Simulation summary

Task: estimate the WC result for Sr3O2Te [P-3m1].
Answer: formation energy -2.2 eV/atom

Task: estimate the GGA-PBE result for PdPtFe2 [P4/mmm] (FM).
Answer: formation energy -0.1 eV/atom

Task: estimate the GGA-PBEsol result for NaBiO2 [P21/m] (remark: doubtful: it includes the strain energy of another functional's geometry).
Answer: formation energy -1.3 eV/atom

Q: What does r²SCAN give for Au5Sr [P6/mmm]?
A: The formation energy is -0.5 eV/atom.

Task: estimate the GGA-PBEsol result for Sn3N4 [I-43d].
Answer: formation energy 0.2 eV/atom

Q: What does PBE+D3(BJ) give for Pt2Re2S7Se [P3m1]?
A: The formation energy is -0.1 eV/atom.

Task: estimate the GGA-PBEsol result for M'-TaYO4.
Answer: formation energy -3.4 eV/atom
In experiments on it, the formation enthalpy is -2067 kJ/mol (M' monoclinic, powder, 298 K, oxide melt solution calorimetry with literature oxide enthalpies).

Task: estimate the GGA-PBEsol result for Sb5GaN4As2 [P31m].
Answer: formation energy 0.3 eV/atom

Q: What does MS2 give for In3As2Sb [I-4m2] (remark: doubtful: it includes the strain energy of another functional's geometry)?
A: The formation energy is -0.2 eV/atom.

Task: estimate the PET-OMat-S (machine-learned potential) result for PdPtMn2 [Pmmm] (remark: doubtful: it relaxed to a cell whose proportions differ from the given one's by over 8%).
Answer: formation energy -0.3 eV/atom

Q: What does GGA-PBEsol give for Ti2SrBaSe6 [P4/mmm] (remark: doubtful: it includes the strain energy of another functional's geometry)?
A: The formation energy is -1.4 eV/atom.

Task: estimate the MACE-MPA-0 (machine-learned potential) result for WFe3Sb4 [P2/m].
Answer: formation energy 0.2 eV/atom